C7H8N4S (P21): calculated and measured properties

Volume: calculated: HSE06+D3 10.16 Å³/atom; rVV10 9.954 Å³/atom; PET-MAD-S 1.6+D3(BJ) (machine-learned potential) 10.04 Å³/atom; HSE06+D3(BJ) 10.14 Å³/atom; MACE-MPA-0+D3(BJ) (machine-learned potential) 10.57 Å³/atom; r2SCAN+D3(BJ) 9.946 Å³/atom; r2SCAN+rVV10 9.85 Å³/atom | measured: 10.49 Å³/atom (296 K, diffraction)